First-principles data

adamite (Zn2(AsO4)(OH)) | r²SCAN | volume: 12 Å³/atom; vs experimental value: volume = 11.88 Å³/atom (diffraction)
Be2PI in I-42d | HSE | theoretical band gap: 2.5 eV